At the PBE level, H6 Li1 Pb1 Ti1 (space group P4$_2$/mmc) shows a volume per atom of 11.5 Å³/atom.

According to LDA, C3 Pb2 Si3 Sn2 (space group R3m) (at 8 GPa) has a volume per atom of 16.3 Å³/atom.

According to PBE, PbSi3C2Ge2 (space group P3m1) (at 4 GPa) has a volume per atom of 15.9 Å³/atom.

According to PBE, O2 Si1 (space group P6$_5$22) (-0.75% uniaxial deformation along [0001]) has a volume per atom of 18.4 Å³/atom. When unstrained O2 Si1 (P3221) is measured, the volume is 12.58 Å³/atom (298 K, diffraction).

At the MACE-MPA-0 (machine-learned potential) level, Eu2 Mg1 O3 (space group Immm) shows a volume per atom of 14.3 Å³/atom.

According to r²SCAN+rVV10, Ge2 S1 Se1 Sn2 Te2 (space group Pm) has a volume per atom of 27.5 Å³/atom.

According to PBE+U, Na4CuMnF8 (space group P4/mmm) has a volume per atom of 14.4 Å³/atom.

According to PBE+D3(BJ), ordered InP$_{0.25}$Sb$_{0.75}$ (space group P3m1) has a volume per atom of 32.9 Å³/atom.